Calculated properties

We ran vdW-DF2 on berndtite (SnS<sub>2</sub>) (P-3m1) and found that its bulk modulus is 28 GPa. In experiments on SnS2 (P-3m1), the bulk modulus is 29 GPa (berndtite, single crystal, isothermal, linear P-V fit to 5 GPa, static compression).
When CoPdO<sub>2</sub> delafossite is calculated with RPBE, the bulk modulus is 182 GPa. Measurements on it find a bulk modulus of 224 GPa (3-layer polytype, powder, high-pressure XRD to 10 GPa).
When Li2GeO3 (Cmc21) is calculated with AM05, the bulk modulus is 67 GPa.
When CoCO3 (R-3c) is calculated with BLYP, the bulk modulus is 107 GPa. Experiment gives it a bulk modulus of 125 GPa.
When Re<sub>2</sub>C (P6<sub>3</sub>/mmc) is calculated with PET-OMAD, Reuss's bound at 300 K, on a structure that the potential relaxed and DFT didn't, the bulk modulus is 395 GPa. Experimentally, it has a bulk modulus of 405 GPa (powder XRD under compression).
We ran PBE0 on monoclinic Cu<sub>2</sub>GeS<sub>3</sub> (Cc) and found that its bulk modulus is 74 GPa.
We ran rev-vdW-DF2 on wurtzite ZnS and found that its bulk modulus is 72 GPa. Measurements on it find a bulk modulus of 76.4 GPa (single crystal).
We ran PET-MAD, Reuss's bound at 300 K, on a structure that the potential relaxed and DFT didn't on β-brass (CuZn) (Pm-3m) and found that its bulk modulus is 105 GPa. When it is measured, the bulk modulus is 116.2 GPa (from measured elastic constants).
We ran HSEsol, Reuss's bound, as under hydrostatic pressure on K<sub>2</sub>Mg(CO<sub>3</sub>)<sub>2</sub> (R-3m) and found that its bulk modulus is 53 GPa. When K2Mg(CO3)2 (R-3m) is measured, the bulk modulus is 57 GPa (single crystal, synchrotron single-crystal XRD in a diamond-anvil cell).
When hcp Er is calculated with MS2, the bulk modulus is 47 GPa. In experiments on it, the bulk modulus is 41.1 GPa.
When alpha-Bi<sub>2</sub>Te<sub>3</sub> is calculated with BEEF-vdW, the bulk modulus is 12 GPa. In the lab, it shows a bulk modulus of 28.1 GPa (powder, equation-of-state fit below 3.2 GPa).
When NaSi<sub>3</sub>BO<sub>8</sub> (P-1) is calculated with vdW-DF2, Reuss's bound, as under hydrostatic pressure, the bulk modulus is 72 GPa. When it is measured, the bulk modulus is 69.8 GPa (triclinic feldspar, B ordered in T1o, single crystal, 300 K, high-pressure single-crystal X-ray diffraction).
We ran vdW-DF2 on orthorhombic Ba<sub>2</sub>YCu<sub>3</sub>O<sub>7</sub> and found that its bulk modulus is 96 GPa. As measured, it has a bulk modulus of 106 GPa (powder, 0 K, ultrasonic pulse-echo).
When BeTe (F-43m) is calculated with r2SCAN, Reuss's bound at 300 K, the bulk modulus is 57 GPa. Measurements on it find a bulk modulus of 66.8 GPa (zinc blende (B3), powder, 300 K).
When Cs<sub>2</sub>W<sub>3</sub>O<sub>9</sub>(TeO<sub>3</sub>) (P6<sub>3</sub>) is calculated with optB86b-vdW, the bulk modulus is 59 GPa.
When rock-salt BaS (Fm-3m) is calculated with rev-vdW-DF2, the bulk modulus is 45 GPa. Measurements on BaS (Fm-3m) find a bulk modulus of 55.1 GPa (high-pressure X-ray diffraction).
When NiCr2O4 (Fd-3m) is calculated with r2SCAN0, the bulk modulus is 211 GPa. Experiment gives NiCr2O4 (I41/amd) a bulk modulus of 183 GPa (powder, 300 K, synchrotron XRD in helium-loaded diamond-anvil cell).
We ran PBE+U, under hydrostatic pressure on orthorhombic gadolinium ferrite and found that its bulk modulus is 168 GPa. When GdFeO3 (Pnma) is measured, the bulk modulus is 182 GPa (GdFeO3-type perovskite, isothermal, from high-pressure compression).
When xenotime TbPO<sub>4</sub> is calculated with PBE0, Reuss's bound, as under hydrostatic pressure, the bulk modulus is 142 GPa.
We ran PBE0 on rock-salt ZrC (Fm-3m) and found that its bulk modulus is 239 GPa. As measured, it has a bulk modulus of 214.2 GPa (NaCl type (B1), 298 K, sample density 6.118 g/cm3).
We ran LAK on calcite-type ZnCO<sub>3</sub> and found that its bulk modulus is 139 GPa. In experiments on ZnCO3 (R-3c), the bulk modulus is 124 GPa (compression equation of state).
We ran B3LYP on AlB2-type HfB2 (P6/mmm) and found that its bulk modulus is 248 GPa. When it is measured, the bulk modulus is 210 GPa (298 K, derived from measured Young's and shear moduli; common value for TiB2, ZrB2 and HfB2).
We ran B3LYP, Reuss's bound, as under hydrostatic pressure on BaZnF<sub>4</sub> (Cmc2<sub>1</sub>) and found that its bulk modulus is 56 GPa.
When α-Fe<sub>2</sub>O<sub>3</sub> (R-3c) is calculated with r2SCAN+U, Reuss's bound at 300 K, the bulk modulus is 207 GPa. Measurements on it find a bulk modulus of 219 GPa (corundum type, single crystal, 300 K, single-crystal X-ray diffraction).